Simulation summary

We ran PET-OMat-S (machine-learned potential) on WMo2S6 (Cm) (remark: doubtful: it includes the strain energy of another functional's geometry) and found that its formation energy per atom is -0.84 eV per atom.
When undoped SbNbO4 (Pna21) is measured, the band gap is 3.1 eV (powder, diffuse reflectance). When Sn substituting for Sb in SbNbO4 (Pna21) (12.5% Sn) is calculated with HSE06@PBE, the calculated widest DOS gap near the Fermi level E_F is 1.796 eV, the calculated HOMO-LUMO gap is 1.164 eV, the net magnetic moment of the simulation cell (spin only) is 1 μ_B and the largest atomic spin magnetic moment is 0.256 μ_B.